Cr3B4 (Immm): calculated and measured properties

Band gap. Calculations give 0.00 eV with LDA, 0.00 eV with WC, 0.00 eV with PBEsol, 0.00 eV with r2SCAN-L, 0.00 eV with r²SCAN, 0.00 eV with PBE, 0.00 eV with vdW-DF-cx, 0.00 eV with HISS+SOC, 0.00 eV with MS2, 0.00 eV with rSCAN, 0.00 eV with HSE06, 0.00 eV with RPBE, 0.00 eV with r2SCAN+rVV10 and 0.00 eV with PBEsol+DMFT. Measurements give 0 eV (metallic, no gap).

Thermal expansion at 300 K. Calculations give 6 10⁻⁶/K with r2SCAN, quasi-harmonic to first order and 6.1 10⁻⁶/K with r²SCAN. Experiment gives 11.8 10⁻⁶/K (Ta3B4 type).

Volume. Calculations give 7.94 Å³/atom with r2SCAN+D3, 8.17 Å³/atom with SCAN, 7.78 Å³/atom with PBEsol, 8.2 Å³/atom with r²SCAN, 8 Å³/atom with optB88-vdW, 7.96 Å³/atom with r2SCAN+D4, 8.24 Å³/atom with HSEsol, 7.995 Å³/atom with SevenNet-l3i5 (machine-learned potential), 7.75 Å³/atom with AM05, 7.709 Å³/atom with HSE06, 8.17 Å³/atom with HSE06+D3, 7.579 Å³/atom with LDA, 7.92 Å³/atom with optB86b-vdW and 7.97 Å³/atom with PBE. In the lab it is 8.20 Å³/atom (diffraction).

Formation energy. Calculations give -0.409 eV/atom with r2SCAN+D3, -0.382 eV/atom with r²SCAN, -0.28 eV/atom with vdW-DF2, -0.474 eV/atom with MACE-MPA-0 (machine-learned potential), -0.41 eV/atom with RPA, on the r2SCAN structure, -0.21 eV/atom with PBE0, -0.514 eV/atom with PBEsol, -0.395 eV/atom with r2SCAN+rVV10, -0.518 eV/atom with LDA, -0.214 eV/atom with HSE06, -0.447 eV/atom with revPBE, -0.28 eV/atom with r2SCANh, -0.167 eV/atom with B3LYP and -0.464 eV/atom with PBE. Measurements give -281.2 kJ/mol, or -0.4163 eV/atom (formation enthalpy, orthorhombic, 298 K).

Density. Calculations give 6.059 g/cm³ with PBEsol, 5.77 g/cm³ with r²SCAN and 5.928 g/cm³ with PBE. In the lab it is 5.76 g/cm³ (theoretical density), 5.763 g/cm³ (X-ray density) and 5.8 g/cm³ (orthorhombic, D7b type, calculated from lattice constants).